DFT results

Crystal; Space group; Case; experiment; Functional; Remark; Volume [Å³ per atom]
Ge2 Sb1 Sc1 Te5; P3m1; ε_biax = +2.4% in the (0001) plane; -; rev-vdW-DF2; -; 30
1T-HfSe₂; P-3m1; ε_biax = +3% in the (0001) plane; -; MACE-MPA-0+D3(BJ) (machine-learned potential); -; 25
Ge1 S2; Ibam; ε_biax = -1.2% in the (001) plane; unstrained Ge1 S2 (I-42d): volume 22.88 Å³/atom (diffraction); PET-OMat-S+D3(BJ) (machine-learned potential); doubtful: it relaxed to a cell whose proportions differ from the given one's by over 8%; 25
Cd4HgTe5; I-4; -; -; PET-OMAD-S+D3(BJ) (machine-learned potential); -; 33
Nb2 Si8 Ta1 Zr1; C222; ε_biax = +2.4% in the (001) plane; -; DFT-PBE; -; 16
Mg1 Te4 Zn3; I-42m; -; -; DFT-PBEsol; -; 29
Bi1 Fe2 La1 O6; R32; -; -; DFT-PBEsol; -; 11
C2 Ta1 Ti1 V1 W1; Pm; +2.25% strain applied along the [100] axis; -; DFT-r2SCAN; -; 13
PtNi2PdGe2Si2; Pm; -; -; DFT-PBEsol; -; 14
KMgF₃ fluoroperovskite; -; ε_biax = +1% in the (110) plane; unstrained KMgF3 (Pm-3m): volume 12.67 Å³/atom (diffraction); SevenNet-l3i5+D3(BJ) (machine-learned potential); -; 13
Al7 Ga3 Gd2; P6₃22; -; -; PBE+U; -; 19
normal spinel Zn2SnO4; Fd-3m; -; -; SevenNet-0+D3(BJ) (machine-learned potential); -; 12
N2 Si1 Zr1; P4/mmm; -; -; PET-OMAD-S (machine-learned potential); -; 11
As2 Co2 La1; I4/mmm; -; volume 17.21 Å³/atom (298 K, diffraction); DFT-PBEsol; -; 17
rocksalt LiBr; -; P = 1.5 GPa; LiBr (Fm-3m) at ambient pressure: volume 20.81 Å³/atom (diffraction); DFT-r2SCAN; -; 19
O4 Sc1 Ta1; I-4m2; -; -; DFT-r2SCAN; -; 13
As5 Ga3 In2; R3m; -; -; PET-MAD-S 1.6 (machine-learned potential); -; 25
stannite-type Cu₂MnSnS₄; -; -; -; SevenNet-0 (machine-learned potential); -; 21
WMoO6; I4/mmm; at 2.5 GPa; -; DFT-PBEsol; -; 14
B2 AgMg; Pm-3m; -; volume 18.00 Å³/atom (diffraction); DFT-r2SCAN; -; 18
Nb7 Ti1; P2/m; -; -; DFT-r2SCAN; -; 18
K1 Li1 O6 Ta2; R32; -; -; DFT-r2SCAN; -; 12
F3 La1; Pm-3m; -; F3 La1 (P-3c1): volume 13.69 Å³/atom (diffraction); DFT-r2SCAN; -; 25
Pb1 Si5; C2/m; ε_biax = +3% in the (010) plane; -; DFT-PBEsol; -; 24